{"formula": "Sc4InAl3N8", "sg": "C2/m", "case": "-0.5% uniaxial strain along [100]", "xc": "DFT (PBE)", "V/N [Å^3/atom]": 11}
{"formula": "cubic TiCaO3", "sg": "Pm-3m", "case": "1.5 GPa", "measured": "TiCaO3 (Pnma) at ambient pressure: volume 11.17 Å³/atom (diffraction)", "xc": "PET-OMAD-S (machine-learned potential)", "V/N [Å^3/atom]": 11}
{"formula": "wurtzite InP", "case": "(11-20) plane strained biaxially by -3%", "measured": "unstrained InP (F-43m): volume 25.27 Å³/atom (diffraction)", "xc": "GFN1-xTB (tight binding)", "V/N [Å^3/atom]": 26}
{"formula": "KRe2S6 (potassium rhenium sulfide)", "sg": "Fd-3m", "xc": "MACE-MPA-0 (machine-learned potential)", "V/N [Å^3/atom]": 24}
{"formula": "Cd4SSe2Te", "sg": "P3m1", "case": "(0001) plane strained biaxially by -0.75%", "xc": "DFT (r2SCAN)", "V/N [Å^3/atom]": 29}
{"formula": "Cd2SSe", "sg": "Cm", "xc": "PET-OMAD-S (machine-learned potential)", "V/N [Å^3/atom]": 26}
{"formula": "Co2Ti2GeSi", "sg": "P-6", "case": "uniaxial [0001] strain of -1.5%", "xc": "PET-OMat-S (machine-learned potential)", "V/N [Å^3/atom]": 13}
{"formula": "intermetallic IrAl5", "sg": "R-3c", "case": "(0001) plane strained biaxially by +1.6%", "xc": "revPBE", "V/N [Å^3/atom]": 16}